DFT results

crystal; space group; case; method; remark; result; expt.
Rb3Sb; P63/mmc; using the K3Sb cell parameters; PBE+D3(BJ); -; calculated band gap 0.2 eV; Rb3Sb (cubic): band gap = 1.0 eV (p-type photocathode)
cubic ZrO2; Fm-3m; -; PET-MAD-S 1.6 (machine-learned potential); -; "shear modulus (Hill average) 132.8 GPa; Young's modulus (Hill average) 337.4 GPa; elastic constant C11 569.1 GPa; elastic constant C12 83.71 GPa; elastic constant C44 86.53 GPa; Poisson's ratio (Hill average) 0.271"; "Young's modulus = 200 GPa (cubic, ceramic, 293 K), C11 = 410 GPa (cubic, single crystal), C12 = 110 GPa (cubic, single crystal, Y2O3-stabilised, 4-20 wt% Y2O3), C44 = 60 GPa (cubic, single crystal), Poisson's ratio = 0.31 (cubic, 298 K); ZrO2 (monoclinic, P21/c): shear modulus = 96.5 GPa"
Hf2TiVO8; P2/m; -; WC; -; largest spin moment on one atom 0.978 μB; -
BaSb2; P6/mmm; -; PW91; -; "density of states within about 0.2 eV of the Fermi level 0.584 states/eV per atom; mean Fermi velocity 4.568 10⁵ m/s"; -
Fe4N; Pm-3m; -; DFT (PBEsol); -; lowest optical phonon at the zone centre (negative if imaginary) 141.8 cm⁻¹; -
HfTiS4; Cmmm; +4.5% biaxial (001) strain at constant perpendicular cell length; DFT (PBE); -; calculated smallest direct gap 0.219 eV; -
B6N5P; R32; -; r2SCAN meta-GGA; -; calculated band gap 2.2 eV; -
CdMnSeTe; R3m; +2% [0001] uniaxial strain; SCAN; not the ground state; largest spin moment on one atom 4.448 μB; -
Li2Be2CTe; P4mm; pressure: 20 GPa; PW91; -; calculated band gap 0.0 eV; -
Pb7Bi4Se13; C2/m; -; DFT (PBEsol); -; "shortest distance from Se to its first shell of neighbours 2.774 Å; longest distance from Se to its first shell of neighbours 3.605 Å"; -
GeSe; -; sheet, -1% biaxial strain in its plane; PET-OMAD-S (machine-learned potential); -; lowest optical phonon at the zone centre (negative if imaginary) 72.97 cm⁻¹; -
Cd3ZnS4; P3m1; under biaxial strain of +2.4% in the (0001) plane; LDA (VWN); -; calculated band gap 1.2 eV; -
Pb2ZrTiO6; P4mm; under biaxial strain of -1.2% in the (110) plane; DFT (PBEsol); -; strain normal to the (110) plane 0.886 %; -
NbZrO4; P-4m2; -; MACE-MPA-0 (machine-learned potential); -; "elastic constant C11 314.8 GPa; elastic constant C12 225.0 GPa; elastic constant C13 83.54 GPa; elastic constant C33 280.6 GPa; elastic constant C44 -36.00 GPa"; -
Cd4HgSe2Te3; Imm2; under biaxial strain of +0.5% in the (100) plane; DFT (PBE); -; "energy relative to the unstrained cell 0.327 meV/atom; mean in-plane stress, positive in tension 0.309 GPa"; -
AlB3N4; C2/m; -; DFT-LDA; doubtful: it includes the strain energy of another functional's geometry; formation energy -1.4 eV/atom; -
Al3AsSb2; P-4m2; +2.25% [001] uniaxial strain; DFT (PBE); -; "lattice constant a 4.264 Å; lattice constant c 18.58 Å; density 3.928 g/cm³; mean distance to the nearest neighbour 2.614 Å; shortest distance from As to its first shell of neighbours 2.548 Å; longest distance from As to its first shell of neighbours 2.549 Å"; -
VSi3C4; P3m1; -; PET-OMAD-S (machine-learned potential); -; volume 11 Å³/atom; -
CdZnS2; P3m1; -; PET-OMat-S (machine-learned potential); -; volume 23 Å³/atom; -
Sb3GaSe4Te2; -; sheet, +1% in-plane biaxial strain; PW91; doubtful; ionization energy 5.1 eV; -
SbGa2P2As; Imm2; -; DFT (PBE); -; density of states within about 0.2 eV of the Fermi level 0.425 states/eV per atom; -
CoIn2TiO6; P-6m2; -; DFT (PBEsol); -; "density of states within about 0.2 eV of the Fermi level 0.309 states/eV per atom; spin polarisation near the Fermi level -57.97 %; largest spin moment on one atom 1.032 μB"; -
SnSi3; P3m1; -0.8% [11-20] uniaxial strain; DFT (PBEsol); doubtful: it includes the strain energy of another functional's geometry; energy relative to the unstrained cell 1.115 meV/atom; -
HfTaFe4; P63mc; under biaxial strain of -0.75% in the (0001) plane; DFT (PBE); -; "density of states within about 0.4 eV of the Fermi level 1.145 states/eV per atom; spin polarisation near the Fermi level -11.77 %; largest spin moment on one atom 1.557 μB; mean in-plane stress, positive in tension -2.079 GPa"; -
LiBiO2; P63/mmc; -; DFT (PBE); -; volume 17 Å³/atom; LiBiO2 (Ibam): volume = 14.51 Å³/atom (diffraction)
CoNiGeSi; P21; under biaxial strain of -1.5% in the (100) plane; DFT-LDA; -; "density of states at the Fermi level 0.442 states/eV per atom; energy relative to the unstrained cell 4.936 meV/atom; mean in-plane stress, positive in tension -4.747 GPa"; -
CoCu3; I4/mmm; -; PET-OMat-S (machine-learned potential); -; formation energy 0.2 eV/atom; -
Sr2SnPbO6; Pmm2; -; PW91; -; volume 16 Å³/atom; -
Ni4GeSi3; P21/m; using the Pt4GeSi3 cell parameters; DFT-LDA; -; calculated band gap 0.0 eV; -
W3AlC2; P63/mmc; -; PET-OMat-S (machine-learned potential); -; bulk modulus 231 GPa; -
BaPdO2; P4/mmm; -; DFT (PBE); -; "elastic constant C33 130.7 GPa; elastic constant C44 41.25 GPa; Poisson's ratio (Hill average) 0.275; longitudinal speed of sound in a polycrystal 4.911 km/s; transverse speed of sound in a polycrystal 2.737 km/s; elastic Debye temperature 354.4 K"; -
AgAu3O2; R-3m; -; DFT (PBEsol); -; hole mass (harmonic mean over directions) 0.294 m_e; -